First-principles data

## Rh2O3(II)-type indium oxide
r²SCAN shifted to the HSE06 gap results
refractive index along the a axis at 589 nm: 2.13
refractive index at 589 nm for light polarized along b: 2.14
index of refraction along c at a wavelength of 589 nm: 2.14
experiment: In2O3 (Ia-3): refractive index = 1.958, refractive index = 1.9985 (minimum-deviation prism)

## α-LiGaSiO4
r²SCAN shifted to the HSE06 gap results
index of refraction at 589 nm for light polarized perpendicular to the c-axis: 1.61
index of refraction along c at a wavelength of 589 nm: 1.63

## RbAmCl6 (rubidium americium chloride) (No. 12)
r²SCAN+rVV10 shifted to the HSE06 gap results
refractive index at 589 nm at 36° to the c axis: 2.56
refractive index n at 52° from [100] (λ = 589 nm): 2.84
refractive index at 589 nm for light polarized along b: 2.86

## CsCoNpSe3 (Cmcm)
r²SCAN+rVV10 shifted to the HSE06 gap results
refractive index along the a axis at 589 nm: 2.86
refractive index at 589 nm for light polarized along b: 2.50
index of refraction along c at a wavelength of 589 nm: 2.35

## PbAmI4 (lead americium iodide) (No. 12)
r²SCAN+rVV10 shifted to the HSE06 gap results
refractive index at 589 nm nearly normal to the bc plane: 2.32
refractive index at 589 nm at 3° to the c axis: 2.45
refractive index at 589 nm for light polarized along b: 2.72

## SrCdBiF (strontium cadmium bismuth fluoride) (No. 129)
r²SCAN shifted to the HSE06 gap+SOC results
index of refraction at 589 nm for light polarized perpendicular to the c-axis: 4.14
index of refraction along c at a wavelength of 589 nm: 3.61

## ZnAl2Se2S2 (No. 5)
r²SCAN shifted to the HSE06 gap results
refractive index along the a axis at 589 nm: 2.36
refractive index at 589 nm for light polarized along b: 2.37
refractive index n for 589 nm light polarised normal to (001): 2.39

## C12H16N6O6 (P21/c)
r²SCAN+rVV10 shifted to the HSE06 gap results
refractive index at 589 nm at 14° to the c axis: 1.55
refractive index at 589 nm for light polarized along b: 1.86
refractive index n at 24° from [100] (λ = 589 nm): 2.20

## CoInTeO6 (No. 149)
r²SCAN+U shifted to the HSE06 gap results
index of refraction at 589 nm for light polarized perpendicular to the c-axis: 2.20
index of refraction along c at a wavelength of 589 nm: 2.05

## C22H24N4O8 (No. 2)
r²SCAN+rVV10 shifted to the HSE06 gap results
refractive index at 589 nm at 45° to the c axis: 1.56
principal refractive index at 589 nm (36° from b): 1.97
refractive index n at 50° from [100] (λ = 589 nm): 2.07

## CuCo3(PO4)4 (No. 6)
r²SCAN+U shifted to the HSE06 gap results
refractive index n at 23° from [100] (λ = 589 nm): 2.05
principal refractive index at 589 nm (5° from b): 2.37
refractive index at 589 nm at 26° to the c axis: 3.10

## CaCuO2 (P21/m)
r²SCAN shifted to the HSE06 gap results
refractive index n at 34° from [100] (λ = 589 nm): 1.87
refractive index at 589 nm at 48° to the c axis: 2.12
refractive index at 589 nm for light polarized along b: 3.23

## BaRu(BO3)2 (R-3)
r²SCAN shifted to the HSE06 gap results
index of refraction at 589 nm for light polarized perpendicular to the c-axis: 5.02
index of refraction along c at a wavelength of 589 nm: 1.94

## FeGa2O4 (iron gallium oxide) (No. 141)
r²SCAN+U shifted to the HSE06 gap results
index of refraction at 589 nm for light polarized perpendicular to the c-axis: 1.98
index of refraction along c at a wavelength of 589 nm: 1.96

## K3Tb2YO6 (potassium terbium yttrium oxide) (No. 12)
r²SCAN shifted to the HSE06 gap results
refractive index n for 589 nm light polarised normal to (001): 1.78
refractive index along the a axis at 589 nm: 1.86
refractive index at 589 nm for light polarized along b: 1.86

## Bi3SbS6 (No. 36)
r²SCAN shifted to the HSE06 gap+SOC results
refractive index along the a axis at 589 nm: 4.36
refractive index at 589 nm for light polarized along b: 4.44
index of refraction along c at a wavelength of 589 nm: 4.61